With r²SCAN+rVV10, we obtain for the (111) surface of Sc2NiAs (P2_1/m) a surface energy γ of 1.4 J/m2.
With r2SCAN, we obtain for Ag5Cr2F12 (P-1) a volume of 14 Å³ per atom.
With r²SCAN+rVV10, we obtain for ZrSeS (P2_1/m) a calculated E_gap of 0.9 eV. Experiment gives ZrSeS (P-3m1) a band gap of 1.46 eV (single crystal, n-type, approximate).
With HSE06, we obtain for Er2SiO5 (P21/c) (remark: 4f levels left out) a calculated minimum vertical gap between the valence and conduction bands of 6.73 eV and a calculated electronic band gap Eg with SOC included of 6.51 eV.
Calculations on Y3Ge4 (Cmcm) with r2SCAN yield a bandwidth of hyperbolic dispersion of 0.00 eV, a chroma of 4, a perceptual lightness L* of 76, an a* of 4, a CIE 1976 colour parameter b* of -1 and a smallest principal value of ħω_p of 2.57 eV.
With r²SCAN+rVV10, we obtain for white P (P-1) a total magnetic moment per atom of 0.0 μB/atom.
Calculations on InGeTe3 (P-31m) with Boltzmann equation in r²SCAN+rVV10 yield a Wigner coherence term as a fraction of the total lattice thermal conductivity at 300 K (r2SCAN, Boltzmann transport) of 5.89 %, a ratio of κL in the most conductive direction to that in the least conductive at 300 K (Boltzmann transport, r²SCAN) of 2.96, a worst-direction phonon thermal conductivity kph at 300 K (Boltzmann transport, r2SCAN) of 0.76 W m-1 K-1, an average frequency-normalised phonon linewidth at 300 K (Boltzmann transport, r2SCAN) of 2.74 % and a directionally averaged lattice thermal conductivity κL at 300 K from the r2SCAN phonon BTE of 1.75 W m-1 K-1. In experiments on InGeTe3 (R-3), the thermal conductivity is 0.75 W/(m K) (polycrystal, 95% dense, 295 K, laser flash).
With r2SCAN, we obtain for the (111) surface of BaLaGaO4 (P212121) a surface energy γ of 1.1 J/m2.
With perturbation theory (r²SCAN), we obtain for CuTaS3 (Pnma) an ε∞ (AMSET input) of 11.0.
With HSE06, we obtain for Ca2GeO4 (P21/c) a calculated minimum vertical gap between the valence and conduction bands of 5.54 eV and a calculated electronic band gap Eg with SOC included of 5.54 eV.
With r²SCAN+rVV10, we obtain for Y6C2N (C2/m) a formation enthalpy of -0.7 eV per atom.
With r2SCAN, we obtain for Fe2Ga3Si (Fd-3m) a volume of 13 Å³ per atom.
With ensemble Monte Carlo (on r²SCAN's valleys corrected by HSE06, with an input set by hand), we obtain for Cu2BeGeS4 (I-42m) (bands: hse06, direction: fastest, kelvin: 300, field: 100, length: 50, screening: 0.0072) (remark: with an input chosen by hand) an electron peak velocity v_peak of 0.83 10⁷ cm/s, an applied field needed to bring electrons to 90% of their highest drift velocity of 63 kV/cm, an electron velocity roll-off from the peak field Ep to 2E_p of 5 %, an electron drift velocity vd at E = 100 kV/cm of 0.82 10⁷ cm/s, an ensemble-averaged electron energy at a field strength of 100 kV/cm of 0.103 eV and an average electron velocity over the first 50 nm at 100 kV/cm of 0.84 10⁷ cm/s.
Calculations on TbNb2Fe9 (R-3m) with r²SCAN+DMFT at 600 K with a fixed double counting, paramagnetic, with an assumed rate for phonons yield a ρ_DMFT(600 K) of 90 uOhm cm.
Calculations on Hf2TiC2 (C2/m) with r2SCAN yield a shear modulus μ of 132 GPa and a modulus of elasticity in tension of 321 GPa.
Calculations on Ga2GeTe (I-42d) (gap: G0W0, wavelength: 248, thickness: 500) with r²SCAN+rVV10 with independent particles and G0W0's gap, at long wavelengths yield an independent-particle refractive index in the long-wavelength limit of 3.51 and a long-wavelength birefringence in the independent-particle approximation of 0.023.
Calculations on Sr2Zr7O16 (R-3) with r2SCAN yield a shear modulus μ of 92 GPa and a modulus of elasticity in tension of 237 GPa.
With r2SCAN, we obtain for LaMg3Rh (P2_1/m) a volume of 23 Å³ per atom.
With r2SCAN, we obtain for Pd5Pt5Cu2 (C2/m) a formation enthalpy of -0.1 eV per atom.
Calculations on B2 MnNi (Pm-3m) with r2SCAN yield an rms electron velocity at the Fermi level of 6.19 10⁵ m/s, an ωp,a of 6.34 eV, a b-axis plasma frequency of 6.34 eV and an unscreened plasma frequency along c of 6.34 eV.
With Boltzmann equation in r²SCAN, with Ni's mass set to 7, we obtain for Li2Ni3F8 (C2/m) (temperature: 300, mass of: Ni, mass: 7.0) (remark: without scattering by spins) a phonon thermal conductivity along the b axis at T = 300 K from r²SCAN Boltzmann transport calculations with the mass of one atomic species modified of 14.73 W m-1 K-1 and a c-axis lattice thermal conductivity at 300 K from the Boltzmann transport equation in r2SCAN with the atomic mass of one element altered of 16.10 W m-1 K-1.
With Meep, on r²SCAN, we obtain for Zr6PtSb2 (P-62m) a WGP ER (λ = 365 nm) of 27.7 dB and a transmittance of the wire-grid polariser at a wavelength of 365 nm of 65 %.
With HSE06, we obtain for MgV4Se8 (F-43m) a calculated minimum vertical gap between the valence and conduction bands of 1.46 eV.
Calculations on LaBiO4 (C2/c) with r²SCAN's bands fitted to HSE06's (with spin-orbit coupling) yield a HSE06 band gap of the underlying bands, including spin–orbit coupling of 2.71 eV.